Formula & Space group & Case & Theory & Remark & Result & lab value \\
\hline
tetragonal Cs$_{2}$Te$_{4}$TiZn & I-42m & - & HLE17 & - & computed smallest direct gap 1.490 eV & - \\
Ga2Al2PAs3 & R3m & - & PBEsol & - & formation enthalpy -0.39 eV per atom & - \\
stannite Cu2CdSnSe4 & I-42m & - & PBEsol & - & lowest optical-branch frequency at the BZ center (negative for an imaginary mode) 45.43 cm^-1; direction-averaged lattice contribution to the thermal conductivity at room temperature 5.022 W m⁻¹ K⁻¹; lattice thermal conductivity κ$_{⊥}$ (normal to c) at room temperature 5.260 W m⁻¹ K⁻¹; c-axis κ$_{lat}$ at room temperature 4.546 W m⁻¹ K⁻¹; average lattice thermal conductivity of the isotopically pure crystal at room temperature 5.077 W m⁻¹ K⁻¹ & thermal conductivity = 1.01 W/(m K) \\
triclinic BrCl$_{5}$GaGeNa & P1 & - & PBEsol & doubtful & hole eff. mass (directional harmonic avg.) 2.071 m_e & - \\
tetragonal CaHf$_{2}$Pt$_{3}$ & P4/mmm & - & MACE-MPA-0 (machine-learned potential) & - & lowest optical-branch frequency at the BZ center (negative for an imaginary mode) 41.92 cm^-1 & - \\
monoclinic F$_{2}$K$_{3}$N$_{4}$Rb & Cm & at 5 GPa & r2SCAN & - & electronic density of states near the Fermi level (within about 0.2 eV) 0.403 states/eV per atom & - \\
tetragonal CeFeGe$_{3}$ & I4mm & -2% uniaxial strain along [001] & r2SCAN & doubtful: the average over energy may be far from the value at the Fermi level itself, and can even change the other way & electronic density of states near the Fermi level (within about 0.2 eV) 0.861 states/eV per atom & - \\
HfZrTi2N4 & Pmm2 & - & r2SCAN & - & electron-phonon resistivity at 300 K 23.3 μΩ cm & - \\
tetragonal PtRu$_{2}$ & I4/mmm & - & r2SCAN & - & phonon contribution to the basal-plane electrical resistivity at room temperature 6.769 μΩ cm; c-axis electron-phonon resistivity at room temperature 13.34 μΩ cm; electron-phonon mass enhancement parameter λ 0.409; electronic MFP λ$_{e}$ (T = 300 K) 7.636 nm & - \\
tetragonal MgSe$_{3}$Zn$_{2}$ & P-4m2 & - & HISS+SOC & - & computed band-gap energy 2.99 eV & - \\
trigonal Au$_{2}$LaP$_{2}$Sr & P-3m1 & on the lattice of SrLaPt2P2 & r2SCAN & - & electronic density of states near the Fermi level (within about 0.2 eV) 0.338 states/eV per atom & - \\
cubic Be$_{4}$O$_{3}$S & P-43m & - & AM05 & - & volume 8.6 Å^3/atom & - \\
cubic Cs$_{3}$IO & Pm-3m & - & revTPSS & - & hole eff. mass (directional harmonic avg.) 0.967 m_e & - \\
MgPt2In & I4/mmm & +1.5% biaxial strain in the (001) plane & r²SCAN-L & - & volume 17.0 Å^3/atom & - \\
rhombohedral AsGeNa & R3m & - & r2SCAN & - & direction-averaged lattice contribution to the thermal conductivity at room temperature 5.215 W m⁻¹ K⁻¹; lattice thermal conductivity κ$_{⊥}$ (normal to c) at room temperature 6.835 W m⁻¹ K⁻¹; average lattice thermal conductivity of the isotopically pure crystal at room temperature 5.341 W m⁻¹ K⁻¹ & - \\
cubic AuGaMg & F-43m & - & PET-OMAD-S (machine-learned potential) & - & volume 19.7 Å^3/atom & AuGaMg (P-62m): volume = 17.62 Å³/atom (296 K, diffraction) \\
cubic GaOSc$_{3}$ & Pm-3m & - & HISS+SOC & - & electronic density of states near the Fermi level (within about 0.2 eV) 0.511 states/eV per atom & - \\
cubic InTaO$_{4}$ (indium tantalate) & F-43m & - & LDA & - & volume 28.9 Å^3/atom & InTaO4 (P2/c): volume = 11.98 Å³/atom (diffraction) \\
tetragonal Cu$_{2}$In$_{2}$Sr & I4/mmm & - & r²SCAN+rVV10 & - & formation enthalpy -0.25 eV per atom & - \\
tetragonal CoV$_{5}$ & P4/mmm & - & r2SCAN & - & volume 12.6 Å^3/atom & - \\
orthorhombic Br$_{4}$Cu$_{2}$KLi & I222 & -0.5% uniaxial strain along [010] & PBEsol & - & computed band-gap energy 1.95 eV & - \\
tetragonal Al$_{2}$RhZr & P4/mmm & - & r2SCAN & - & electronic density of states near the Fermi level (within about 0.2 eV) 0.585 states/eV per atom; average Fermi velocity 4.548 10⁵ m/s; directionally averaged bare plasma frequency 4.985 eV; Drude plasma frequency for light polarized in the basal plane 5.510 eV; Drude plasma energy ħω_p along the c axis 3.720 eV; direction-averaged ρλ 11.87 10⁻¹⁶ Ω m² & - \\
trigonal As$_{2}$BaPd$_{2}$Sr & P-3m1 & - & r²SCAN+SOC & - & electronic density of states near the Fermi level (within about 0.2 eV) 0.676 states/eV per atom & - \\
V2TiWS8 & Pmm2 & - & HSE06+D3(BJ) & - & electronic density of states near the Fermi level (within about 0.4 eV) 0.142 states/eV per atom; degree of spin polarisation around E$_{F}$ 26.24 %; largest atomic spin magnetic moment 0.929 Bohr magnetons & - \\
Sr2Ag2PAs & P-6m2 & at 1 GPa & PBEsol & - & lowest optical-branch frequency at the BZ center (negative for an imaginary mode) 59.37 cm^-1 & - \\
tetragonal FeSiY & P4/nmm & - & r2SCAN & without LO-TO splitting & top zone-centre optical mode 386 cm^-1 & - \\
monoclinic Al$_{2}$La$_{2}$S$_{3}$Se & Pm & - & r2SCAN & - & average Se nearest-neighbor distance 2.394 Å; average S nearest-neighbor distance 2.513 Å & - \\
cubic Ir$_{3}$RuSr$_{8}$ & Pm-3m & +2% uniaxial strain along [111] & r2SCAN & - & volume 31.5 Å^3/atom & - \\
trigonal Bi$_{2}$O$_{6}$Sr & P-31m & at 12 GPa & PBE0 & - & computed smallest direct gap 3.889 eV & - \\
cubic BHf$_{3}$In & Pm-3m & - & r2SCAN & - & electronic MFP λ$_{e}$ (T = 300 K) 4.164 nm & - \\
hexagonal CaGaGeRh$_{3}$ & P-6m2 & - & LDA (VWN) & - & computed band-gap energy 0.00 eV & - \\
Cd2HgS2Se & P1 & - & rVV10 & - & polycrystalline longitudinal sound velocity 3.058 km s⁻¹; transverse sound velocity v$_{t}$ of the polycrystalline aggregate 1.635 km s⁻¹; Debye characteristic temperature from elastic data 187.7 K & - \\